DFT results

PBEsol run on platinum nickel germanide PtNiGe2 (space group No. 26) finished: lattice constant a = 3.559 Å, lattice constant b = 5.974 Å, lattice constant c = 5.511 Å, density = 11.31 g/cm³, mean distance to the nearest neighbour = 2.396 Å, shortest distance from Ge to its first shell of neighbours = 2.378 Å
vdW-DF2 run on lithium indium oxide LiInO2 (space group No. 123), under 10 GPa pressure finished: calculated band gap = 0.00 eV; vs observed: LiInO2 (I41/amd): optical gap = 4.0 eV (from a Tauc plot, at an unstated temperature, by diffuse reflectance, on a powder)
PBE run on lead hafnium tin oxide Pb3Hf2SnO9 (space group No. 123) finished: electron effective mass = 0.30 electron masses
revPBE+D3(BJ) run on B2 AuMg (space group No. 221), +3.6% uniaxial deformation along [001] finished: density of states within about 0.2 eV of the Fermi level = 0.272 states/eV per atom, mean Fermi velocity = 13.59 10⁵ m/s, uniaxial stress, positive in tension = 1.484 GPa
PET-MAD-S 1.6 (machine-learned potential) run on ordered W0.25Mo0.75N (space group No. 164) finished: shear modulus (Hill average) = 171.3 GPa, Young's modulus (Hill average) = 432.4 GPa, elastic constant C11 = 460.0 GPa, elastic constant C12 = 200.1 GPa, elastic constant C13 = 211.5 GPa, elastic constant C33 = 572.9 GPa
rigid-ion Morse (force field) run on ordered Ge0.5Si0.5O2 (space group No. 69) finished: volume = 19.6 Å³ per atom
PET-OMAD-S (machine-learned potential) run on Li-Ag-In compound Li2Ag3In3 (space group No. 8) finished: formation energy = -0.21 eV per atom
MACE-MPA-0 (machine-learned potential) run on MnFePtNi (space group Pmmm), -1.5% uniaxial strain along [001] finished: energy relative to the unstrained cell = 1.283 meV/atom, uniaxial stress, positive in tension = -2.194 GPa